| crystal | space group | system | lab value | functional | V/N [Å³/atom] |
|---|---|---|---|---|---|
| CrAg5 | Cmmm, no. 65 | - | - | DFT (PBEsol) | 16 |
| Ga2AsBi | I-42d, no. 122 | 1.5 GPa | - | optPBE-vdW | 28 |
| KBaI2Br | Pmmm, no. 47 | at 1.5 GPa, starting from the P21/m structure | - | PET-OMat-S (machine-learned potential) | 40 |
| AuCu2GaS4 | Fmm2, no. 42 | - | - | r2SCAN meta-GGA | 19 |
| Pt2B | P4/mmm, no. 123 | - | - | DFT (PBEsol) | 13 |
| TlCuTiTe3 | P2_1/m, no. 11 | - | - | HSE06 hybrid DFT | 28 |
| PbMg2O3 | Immm, no. 71 | - | - | r2SCAN meta-GGA | 12 |
| La2Ir3CuGa4 | P-4m2 | - | - | HSEsol | 18 |
| Y4Sb3Bi | Cmmm, no. 65 | - | - | PET-OMat-S (machine-learned potential) | 30 |
| MgZnMo2N4 | P-3m1, no. 164 | -3.6% strain applied along the [0001] axis | - | PET-OMat-S (machine-learned potential) | 10 |
| CS2 | P4_2/mnm, no. 136 | - | - | DFT-LDA | 23 |
| GaS2 | P-1, no. 2 | - | - | BEEF-vdW | 26 |
| TaP | I4_1md, no. 109 | -0.8% strain applied along the [110] axis | - | DFT-LDA | 15 |
| Ga2Se2Te | I4_1md, no. 109 | - | volume 28.26 Å³/atom (diffraction) | DFT-LDA | 27 |
| Rh7Sn3 | C2/m | - | - | DFT (PBEsol) | 15 |
| FeCo2Te4 | C2/m, no. 12 | - | - | DFT (PBEsol) | 19 |